DFT results

According to DFT-r2SCAN, ScMnGe (P-62m) has a largest atomic magnetic moment of 3.55 μ_B, a magnetic polarization J of 0.00 T, an absolute DOS spin polarization at EF of 0.00 % and an energy change from FM to the most stable non-FM ordering of -54 meV per magnetic atom.

According to r2SCAN+U, BaNd2NiO5(010) (Immm) (remark: 4f levels left out) has an ionization energy of 5.44 eV.

According to r2SCAN+rVV10, Pr12Ni6Sb (Im-3) has a formation energy from the elements of -0.30 eV per atom.

At the DFT-r2SCAN level, strontium orthoborate (Pnnm) shows a density of 3.95 g/cm3, a decomposition energy ΔEd (compound minus competing phases) of 59 meV per atom and an atomization energy per atom of 6.18 eV per atom.

According to DFT-r2SCAN, ordered Cd0.5Zn0.5O (R-3m) has a magnetic moment per atom of 0.00 Bohr magnetons per atom.

According to DFT-r2SCAN, NiRhGa (P-3m1) has a density of 10.11 g/cm3, a decomposition energy ΔEd (compound minus competing phases) of 62 meV per atom, an atomization energy per atom of 4.72 eV per atom and a total density of states (TDOS) at EF of 0.43 per eV per atom.

At the DFT-r2SCAN level, the (10-1) surface of PbMg16Ti7O32 (C2) (remark: perhaps lowered by a distortion) shows a surface energy γ of 1.94 J/m².

At the DFT-r2SCAN level, Hf3Ti7Ga3Sb3 (P-62m) shows a magnetic moment per atom of 0.00 Bohr magnetons per atom.

According to DFT-r2SCAN, Sr2SiTe2Se2 (P2_1/m) has a magnetic moment per atom of 0.00 Bohr magnetons per atom.

According to DFT-r2SCAN, tungsten pentoxide (P2/m) has a magnetic moment per atom of 0.00 Bohr magnetons per atom.

At the r2SCAN+rVV10 level, v_Te⁰ in Rb2Pb2Te3 (C2/c) (Te-rich) shows an energy of formation of 2.33 eV.

At the DFT-PBEsol level, LiTaTeO6 (R3) shows a shear modulus G of 100 GPa and a Young's modulus of 233 GPa.

At the rev-vdW-DF2 level, Nb2Se (P4/nmm) shows a magnetic moment per atom of 0.00 Bohr magnetons per atom.

At the DFT-r2SCAN level, ScNiGe (Pnma) shows a formation energy from the elements of -0.85 eV per atom.

At the DFT-r2SCAN level, the (10-10) surface of La8Ti8NbSb7O48 (P312) (remark: may be polar) shows a surface energy γ of 1.55 J/m².

At the DFT-r2SCAN level, ordered Mg0.2Cd0.8S (P3m1) shows a K0 of 60 GPa.

According to r2SCAN+rVV10, In2SnSe4 (Pnma) has a volume of 25.2 A^3/atom.

At the r2SCAN+rVV10 level, CsCl-type HfRh(221) shows a surface energy γ of 2.10 J/m².

At the DFT-HSE06 level, SrZnOSe (P6_3mc) shows a theoretical bandgap energy of 3.19 eV.

According to PET-MAD, on structures that it relaxed and DFT didn't, tetragonal Ru2Ge3(112) (remark: on (112), with the saddle 0.92 eV below the gas) has an Ea(H2S(g) dissociative adsorption, MLIP//MLIP) of 0.00 eV.

At the DFT-r2SCAN level, He_i in FeCo2B (Pnma) shows a binding energy of a single interstitial He atom of -4.65 eV, a volume change on inserting one He atom of 8.1 Å³ and a He-induced change in net cell magnetic moment (one atom added) of 0.15 μ_B.

At the DFT-r2SCAN level, NiNb4Se8 (P6_3/mmc) shows a magnetic moment per atom of 0.13 Bohr magnetons per atom.

At the DFT-r2SCAN level, Ta2Nb(001) (Fmmm) shows a surface energy γ of 2.36 J/m².

According to DFT-r2SCAN, the (30-1) surface of Cu2In2TeS3 (C2) has a surface energy γ of 0.46 J/m².

At the DFT-r2SCAN level, VNi15Sn4 (P4/mmm) shows a density of 9.57 g/cm3, a decomposition energy ΔEd (compound minus competing phases) of 4 meV per atom, an atomization energy per atom of 4.52 eV per atom and a total density of states (TDOS) at EF of 0.24 per eV per atom.

According to r2SCAN+rVV10, the (332) surface of Gd4As3 (I-43d) has a surface energy γ of 1.29 J/m².

According to DFT-r2SCAN, LaAlSi (I41md) has a magnetic moment per atom of 0.00 Bohr magnetons per atom.

At the DFT-r2SCAN level, FePt (R-3m) shows a volume of 14.0 A^3/atom. Experimentally, FePt (P4/mmm) has a volume of 13.70 Å³/atom (diffraction).

At the DFT-r2SCAN level, the (10-14) surface of ScNi3Ge2 (P63/mmc) (no spin) shows a surface energy γ of 1.52 J/m².

At the HSE06 with spin-orbit coupling level, CaBi2O(BO3)2 (Pnma) shows a HSE06+SOC band gap of 4.02 eV, a spin splitting at the top of the valence band with the HSE06 hybrid functional of 0.000 meV, a linear-in-k spin-splitting parameter of the valence band edge from HSE06 of 0.00 eV Å, a proportion of Rashba-type spin texture at the VB edge calculated with HSE06 of 0.00 %, a CBM spin splitting (HSE06) of 0.000 meV and a HSE06 linear spin-splitting constant α_CBM of 0.00 eV Å.

At the DFT-r2SCAN level, Zr3S (P42/n) shows a shear modulus G of 60 GPa and a Young's modulus of 156 GPa.

According to an optimally tuned hybrid (PBE-based), monoclinic silver(I,III) oxide has a tuned SR EXX fraction of 33.4 % and a spread of the Wannier function used for tuning of 1.35 Å².